Ir₂AlSi [Fm3̄m, no. 225]; rev-vdW-DF2 (remark: doubtful: the cell is unstable against strain in DFT); elastic stiffness constant C11: 115.1 GPa; elastic stiffness constant C12: 294.1 GPa; elastic stiffness constant C44: 78.08 GPa
Mg₂SiTe₄ [I4̄2m, no. 121]; revM11; calculated band gap: 6.74 eV
KLaS₂ [R3̄m, no. 166], +3% [11̄00] uniaxial strain; r²SCAN; mean strain normal to the load axis: -0.781 %
CoGa2Se4 [I-42m]; PET-OMat-S (machine-learned potential); formation energy: -0.43 eV/atom
Ag₃Au₃O₄ [R3̄m, no. 166]; r²SCAN; density of states N(E) averaged over approximately EF ± 0.2 eV: 0.690 states/eV per atom
LaPtZn [P6₃/mmc, no. 194]; SevenNet-l3i5 (machine-learned potential) (remark: doubtful: it relaxed to a cell whose proportions differ from the given one's by over 8%); bulk modulus B0: 86 GPa
GaAsSiO [P4/nmm, no. 129]; MS-PBEl; calculated band gap: 0.00 eV
HfSn₂Se₆ [R3̄, no. 148], +2.4% [112̄0] uniaxial strain; rVV10; atomic volume: 27.1 Å³ per atom
Ca₂Y₄SO₇ [R3m, no. 160]; evGW0@r2SCAN; calculated lowest direct bandgap: 5.749 eV
KAl₂NbO₆ [R3, no. 146]; r2SCAN+D3(BJ); average high-frequency dielectric constant: 3.937; n_avg (long-wavelength limit, mean over directions): 1.984; signed birefringence (nε − nω): -0.092
V₃Ta₂WC₆ [P4mm, no. 99]; SevenNet-0 (machine-learned potential); atomic volume: 10.1 Å³ per atom
Ta2NbC2Si [I4mm]; r2SCAN+SOC (remark: doubtful: it includes the strain energy of another functional's geometry); formation energy: -0.38 eV/atom
Y2VAsO8 [I-4m2]; GLLB-SC; conduction-band effective mass: 2.94 m_e
skippenite (Bi₂Se₂Te) [R3̄m, no. 166], biaxially strained by -1.5% in the (0001) plane; r2SCAN+D3(BJ) (remark: without LO-TO splitting); highest phonon wavenumber at q = 0 (without LO–TO splitting): 178 cm-1; vs measured: unstrained Bi2Se2Te (rhombohedral tetradymite-type, R-3m): highest zone-centre phonon 159 cm⁻¹ (300 K, polarised micro-Raman)
TaVGa [Imma], -1% biaxial strain in the (100) plane; optB88-vdW; calculated band gap: 0.00 eV
CsCoS₂ [Immm, no. 71]; HSE (remark: doubtful); calculated band gap: 1.03 eV